formula, space group, case, functional, result, measured
"SiC: 4H-SiC with 1 B, 2 C and 1 O added, and 1 Si removed, in charge state −1, structure 41ffab", -, -, PBEsol, energy relative to the starting structure 2.28 eV, -
"HfO2: monoclinic HfO2 with 1 Si added, and 1 Hf and 2 O removed, in charge state +2, structure 7647ab", -, -, PBEsol, energy relative to the starting structure -0.85 eV, -
NiGaSi, F-43m, -, r2SCAN, magnetic moment per atom 0.00 μB/atom, -
IrB3S3, "Cm, #8", compare: mixture, LDA, V_0 (LDA) 11.69 Å3/atom; E_f (LDA) -0.398 eV per atom, -
brannerite-type cadmium metavanadate, -, -, r2SCAN+rVV10, formation energy -2.34 eV per atom, -
silver magnesium indium telluride AgMg2InTe4, "P21/m, #11", -, HSE06, calculated bandgap 1.01 eV, -
Li4Re4O8BrF15, Pm, -, r2SCAN+rVV10, mean atomic volume 13.3 Å3/atom, -
CaSnN2, R-3m, -, HSE06, calculated bandgap 2.77 eV, band gap = 2.3 eV (UV-vis diffuse reflectance)